Calculated properties

boron oxide-I
functional: Boltzmann equation in r2SCAN
share of the lattice thermal conductivity that is tunnelling between modes at 300 K by the Boltzmann equation in r2SCAN: 4.00 %
ratio of the best direction's lattice thermal conductivity to the worst's at 300 K by the Boltzmann equation in r2SCAN: 2.19
lattice thermal conductivity in its worst direction at 300 K by the Boltzmann equation in r2SCAN: 4.97 W/(m K)
mean width of the phonons, as a share of their frequency, at 300 K by the Boltzmann equation in r2SCAN: 1.10 %
mean lattice thermal conductivity in r2SCAN at 300 K: 8.9 W/(m K)
experimental value: B2O3 (amorphous): thermal conductivity = 0.58 W/(m K) (300 K)

zincospiroffite (Zn2Te3O8)
functional: Boltzmann equation in r2SCAN
share of the lattice thermal conductivity that is tunnelling between modes at 300 K by the Boltzmann equation in r2SCAN: 24.62 %
ratio of the best direction's lattice thermal conductivity to the worst's at 300 K by the Boltzmann equation in r2SCAN: 1.50
lattice thermal conductivity in its worst direction at 300 K by the Boltzmann equation in r2SCAN: 1.51 W/(m K)
mean width of the phonons, as a share of their frequency, in r2SCAN at 300 K: 3.7 %
mean lattice thermal conductivity in r2SCAN at 300 K: 1.8 W/(m K)

Al2SbAs [P-4m2]
functional: Boltzmann equation in r2SCAN+rVV10
share of the lattice thermal conductivity that is tunnelling between modes at 300 K by the Boltzmann equation in r2SCAN: 0.00 %
ratio of the best direction's lattice thermal conductivity to the worst's at 300 K by the Boltzmann equation in r2SCAN: 1.22
lattice thermal conductivity in its worst direction at 300 K by the Boltzmann equation in r2SCAN: 44.38 W/(m K)
mean width of the phonons, as a share of their frequency, at 300 K by the Boltzmann equation in r2SCAN: 0.20 %
mean lattice thermal conductivity in r2SCAN with dispersion forces at 300 K: 51.0 W/(m K)

wurtzite-stannite copper cadmium germanium sulfide
functional: Boltzmann equation in r2SCAN
share of the lattice thermal conductivity that is tunnelling between modes at 300 K by the Boltzmann equation in r2SCAN: 2.76 %
ratio of the best direction's lattice thermal conductivity to the worst's at 300 K by the Boltzmann equation in r2SCAN: 1.29
lattice thermal conductivity in its worst direction at 300 K by the Boltzmann equation in r2SCAN: 3.77 W/(m K)
mean width of the phonons, as a share of their frequency, at 300 K by the Boltzmann equation in r2SCAN: 2.72 %
mean lattice thermal conductivity in r2SCAN at 300 K: 4.46 W/(m K)

calcite-type ScBO3 [R-3c]
functional: Boltzmann equation in r2SCAN
share of the lattice thermal conductivity that is tunnelling between modes at 300 K by the Boltzmann equation in r2SCAN: 2.30 %
ratio of the best direction's lattice thermal conductivity to the worst's at 300 K by the Boltzmann equation in r2SCAN: 1.07
lattice thermal conductivity in its worst direction at 300 K by the Boltzmann equation in r2SCAN: 17.15 W/(m K)
mean width of the phonons, as a share of their frequency, at 300 K by the Boltzmann equation in r2SCAN: 1.09 %
mean lattice thermal conductivity at 300 K by the Boltzmann equation in r2SCAN: 17.93 W/(m K)
mean lattice thermal conductivity in r2SCAN at 300 K in grains of 20 nm: 7.47 W/(m K)
experimental value: thermal conductivity = 23 W/(m K) (along c, 300 K, absolute steady-state longitudinal heat flow)

In3AsTe3 [Cm]
functional: Boltzmann equation in r2SCAN
share of the lattice thermal conductivity that is tunnelling between modes at 300 K by the Boltzmann equation in r2SCAN: 1.82 %
mean width of the phonons, as a share of their frequency, at 300 K by the Boltzmann equation in r2SCAN: 1.50 %

Hf3Sr2O8 [C2/m]
functional: Boltzmann equation in r2SCAN
share of the lattice thermal conductivity that is tunnelling between modes at 300 K by the Boltzmann equation in r2SCAN: 4.00 %
ratio of the best direction's lattice thermal conductivity to the worst's at 300 K by the Boltzmann equation in r2SCAN: 1.64
lattice thermal conductivity in r2SCAN at 300 K in the worst direction: 5.20 W/(m K)
mean width of the phonons, as a share of their frequency, at 300 K by the Boltzmann equation in r2SCAN: 1.90 %
mean lattice thermal conductivity at 300 K by the Boltzmann equation in r2SCAN: 7.02 W/(m K)

Y2TeSe2 [Immm]
functional: Boltzmann equation in r2SCAN+rVV10
share of the lattice thermal conductivity that is tunnelling between modes at 300 K by the Boltzmann equation in r2SCAN: 2.17 %
ratio of the best direction's lattice thermal conductivity to the worst's at 300 K by the Boltzmann equation in r2SCAN: 2.01
lattice thermal conductivity in its worst direction at 300 K by the Boltzmann equation in r2SCAN: 2.94 W/(m K)
mean width of the phonons, as a share of their frequency, at 300 K by the Boltzmann equation in r2SCAN: 2.95 %
mean lattice thermal conductivity at 300 K by the Boltzmann equation in r2SCAN: 4.78 W/(m K)